Computed values

* Y3Sc2InN6 (space group P2/m): DFT (r2SCAN) unit cell dimension a 4.750 Å, cell parameter along the b axis 4.722 Å, unit-cell parameter c 7.526 Å
* trigonal Nb5WC3 (space group P3m1), substitutional Mo impurity at the W site, 1 in 4: DFT (r2SCAN) unit cell dimension a 3.121 Å, unit-cell parameter c 14.74 Å, average of the 3 shortest interatomic distances from the doping site 2.141 Å, ΔV/V (per-atom volumes) 0.035 %
* Ca2H3Br (space group P-3m1): hybrid DFT (HSE06) unit cell dimension a 3.903 Å, unit-cell parameter c 6.877 Å, density 2.985 g/cm^3, mean nearest-neighbor separation 2.445 Å, min. internuclear distance 2.266 Å; vs measured: a = 3.914, c = 6.97 Å (cell quoted from ICSD entry 420928)
* rhombohedral Ge2MnSe4 (space group R-3m): r2SCAN+rVV10 unit cell dimension a 3.711 Å, unit-cell parameter c 38.55 Å